{"formula": "Cs2SrPbCl6", "sg": "Fm-3m", "xc": "DFT (LDA)", "calculated band gap [eV]": 3.95}
{"formula": "davemaoite (calcium metasilicate)", "sg": "#221", "case": "+4.5% biaxial strain parallel to (110)", "xc": "B1WC", "calculated band gap [eV]": 4.46}
{"formula": "CrB-type YGe", "sg": "Cmcm", "case": "+1.6% biaxial strain in the (001) plane", "lab value": "unstrained YGe (Cmcm): band gap 0 eV (metallic, no gap)", "xc": "vdW-DF3-opt1", "calculated band gap [eV]": 0.00}
{"formula": "NbO10P2Sb", "sg": "#99", "xc": "hybrid DFT (HSE06)", "calculated band gap [eV]": 3.20}
{"formula": "zincblende mercury sulfide", "case": "+1% strain applied along the [001] axis", "lab value": "HgS (F-43m): optical gap 0.54 eV (film, absorption edge from transmission and reflection)", "xc": "HSEsol", "calculated band gap [eV]": 0.32}
{"formula": "NbS7SeSn3", "sg": "#156", "xc": "hybrid DFT (HSE06)", "calculated band gap [eV]": 0.00}
{"formula": "GaLa2Te", "sg": "#123", "xc": "DFT (r2SCAN)", "calculated band gap [eV]": 0.00}
{"formula": "palladium cobaltate", "sg": "#166", "case": "with the lattice vectors of RhPdO2", "lab value": "unstrained CoPdO2 (R-3m): band gap 0 eV (a metal, no gap)", "xc": "AM05", "calculated band gap [eV]": 0.00}
{"formula": "ordered Ge0.5Si0.5C", "sg": "#187", "case": "P = 4.5 GPa", "xc": "r2SCAN+D3(BJ)", "calculated band gap [eV]": 1.44}
{"formula": "Ir4Ni", "sg": "#87", "xc": "hybrid DFT (HSE06)", "calculated band gap [eV]": 0.00}
{"formula": "SrInGaSnO6", "sg": "R3", "xc": "DFT (r2SCAN)", "calculated band gap [eV]": 2.32}
{"formula": "Al2GdPt5", "sg": "#139", "xc": "HSEsol", "calculated band gap [eV]": 0.00}
{"formula": "BGa5InSb7", "sg": "#160", "xc": "hybrid DFT (HSE06)", "calculated band gap [eV]": 0.00}
{"formula": "RbNaMg2Sb2", "sg": "P4mm", "case": "on the lattice of RbNaMg2As2", "xc": "WC", "calculated band gap [eV]": 0.89}
{"formula": "4H-SiC", "sg": "P63mc", "case": "-1% biaxial strain in the (10-10) plane", "lab value": "unstrained SiC (4H, P63mc): band gap 3.3 eV", "xc": "DFT-PBEsol", "calculated band gap [eV]": 2.06}
{"formula": "Lu5O4Y3", "sg": "#5", "xc": "HSEsol", "calculated band gap [eV]": 0.00}
{"formula": "CuHgTi2", "sg": "#123", "xc": "hybrid DFT (HSE06)", "calculated band gap [eV]": 0.00}
{"formula": "GaAlB2P4", "sg": "Amm2", "case": "-1% biaxial strain in the (001) plane", "xc": "revM06", "calculated band gap [eV]": 2.54}
{"formula": "AsIn3PSb", "sg": "#44", "xc": "hybrid DFT (HSE06)", "calculated band gap [eV]": 0.41}
{"formula": "BaCuFSe", "sg": "#129", "lab value": "band gap 3.0 eV (298 K, bulk sample, undoped)", "xc": "hybrid DFT (HSE06)", "calculated band gap [eV]": 2.63}
{"formula": "FeIr6Nb", "sg": "#187", "xc": "GAM", "remark": "not the ground state", "calculated band gap [eV]": 0.00}
{"formula": "AsIn6P3Sb2", "sg": "#12", "xc": "HISS+SOC", "calculated band gap [eV]": 0.00}
{"formula": "AlAs2Ga4Sb3", "sg": "#8", "xc": "DFT (r2SCAN)", "calculated band gap [eV]": 0.72}
{"formula": "Y4InAl", "sg": "P-6m2", "xc": "HSE12", "calculated band gap [eV]": 0.00}
{"formula": "WTiSi3C5", "sg": "P3m1", "case": "-2.4% uniaxial strain along [11-20], other dimensions held", "xc": "DFT (r2SCAN)", "calculated band gap [eV]": 0.00}
{"formula": "ordered Mg0.2Cd0.8Te", "sg": "#160", "xc": "SG4", "calculated band gap [eV]": 0.93}
{"formula": "O6RuSrTe", "sg": "#149", "case": "[0001] axis strained by -2.4%, remaining dimensions unchanged", "xc": "DFT (r2SCAN)", "calculated band gap [eV]": 0.39}
{"formula": "As2BiLa3", "sg": "#71", "xc": "MS1", "calculated band gap [eV]": 0.00}
{"formula": "CdMgSeTe", "sg": "#160", "case": "P = 2 GPa", "xc": "r2SCANh", "calculated band gap [eV]": 2.09}
{"formula": "Hf3O2S2Sc", "sg": "#156", "xc": "hybrid DFT (HSE06)", "calculated band gap [eV]": 0.00}
{"formula": "Br6Li2Te", "sg": "#148", "xc": "rVV10", "calculated band gap [eV]": 2.33}
{"formula": "CdHgZn2Se4", "sg": "I-4", "xc": "DD-RSH-CAM", "calculated band gap [eV]": 1.71}